DFT results

Within DFT-HSE06, InP is found to have a unit-cell parameter a of 5.900 angstrom, a crystal density of 4.715 g cm⁻³, a mean nearest-neighbor separation of 2.555 angstrom, a minimum first-shell coordination distance d_min of P of 2.555 angstrom and a distance from P to its farthest first-shell neighbor of 2.555 angstrom. Experimentally, it has a = 5.86 Å (cubic) and a density of 4.81 g/cm³.

Within DFT-r2SCAN, MnP-type PdGe (Pnma) (-2.4% biaxial strain in the (001) plane) is found to have a unit-cell parameter a of 5.614 angstrom, a b lattice parameter of 3.497 angstrom, a c-axis length of 6.438 angstrom, a crystal density of 9.409 g cm⁻³, a mean nearest-neighbor separation of 2.479 angstrom and a minimum first-shell coordination distance d_min of Pd of 2.479 angstrom. Measurements on PdGe (Pnma) find a = 5.782, b = 3.481, c = 6.259 Å (diffraction, on the paper's own axes).

Within DFT-r2SCAN, Pd5Ag (No. 12) (+1% biaxial strain in the (001) plane) is found to have a unit-cell parameter a of 4.883 angstrom, a b lattice parameter of 8.423 angstrom, a c-axis length of 4.809 angstrom, a crystal density of 11.47 g cm⁻³, a mean nearest-neighbor separation of 2.765 angstrom and a minimum first-shell coordination distance d_min of Pd of 2.765 angstrom.

Within DFT-r2SCAN, V2WO8 (No. 1) (Cm order with 20% unlike pairs) is found to have a unit-cell parameter a of 3.686 angstrom, a b lattice parameter of 4.039 angstrom, a c-axis length of 9.708 angstrom, a crystal density of 4.841 g cm⁻³ and a mean nearest-neighbor separation of 1.739 angstrom.